Calculated properties

We ran HSE06@PBE on Al1 As2 Ga3 P2 [Amm2] (+1.2% uniaxial strain parallel to [010]) and found that its computed bandgap energy is 1.72 eV.
In the lab, SnTe (Fm-3m) shows a band gap of 0.3 eV (0 K). When SnTe [Pm-3m] is calculated with HSE06 hybrid DFT, the computed bandgap energy is 0.00 eV.
When ordered Hf0.25Zr0.75O2 [Amm2] ((010) plane strained biaxially by +0.5%) is calculated with HSE06@PBE, the computed bandgap energy is 6.17 eV.
We ran r2SCAN meta-GGA on C1 Si5 [I-4m2] (+1.5% shear, axes [100] and [001]) and found that its computed bandgap energy is 0.00 eV.
We ran rSCAN on Fe1 O4 Sb1 [Cmmm] (under uniaxial strain of +2.4% in the [010] direction, other dimensions fixed) and found that its computed bandgap energy is 1.36 eV.
We ran HSE06@PBE on Ba2PbSnF8 [P4mm] and found that its computed bandgap energy is 4.30 eV.
We ran DFT-LDA on ordered PtGe0.5Si0.5 [Pmn21] and found that its computed bandgap energy is 0.00 eV.
When Al1 B3 N4 [P-6m2] is calculated with PBE+D3, the computed bandgap energy is 2.43 eV.
We ran r2SCAN meta-GGA on In2GaAlS5O [Cm] and found that its computed bandgap energy is 1.19 eV.
We ran GW (G0W0@PBE) on Bi2 O2 Se1 [I4/mmm] (+1.5% uniaxial strain parallel to [001]) and found that its computed bandgap energy is 0.98 eV.
When an isolated sheet of Li1 Sb1 Se2 (+2% in-plane biaxial strain) is calculated with DFT (PBE) (remark: doubtful: so small a gap may close between the k-points), the computed bandgap energy is 0.10 eV.
In the lab, unstrained Si3N4 (P31c) shows an optical gap of 5.6 eV (powder, diffuse reflectance edge). When alpha-Si3N4 [P31c] (+3.6% shear, axes [0001] and [1-100]) is calculated with PBE0@PBE, the computed bandgap energy is 6.72 eV.
When an isolated sheet of Mo1 Se1 Te1 is calculated with revPBE, the computed bandgap energy is 1.22 eV.
When an isolated sheet of Ge1 Sc2 Se2 Te2 is calculated with r2SCAN meta-GGA, the computed bandgap energy is 0.15 eV.
We ran SCAN on K2ClBr [P4/mmm] (at 1.5 GPa) and found that its computed bandgap energy is 5.62 eV.
We ran GLLB-SC on aluminum telluride (Al7Te10) [R32] (+1% (10-10) biaxial strain, out-of-plane dimension fixed) and found that its computed bandgap energy is 2.77 eV.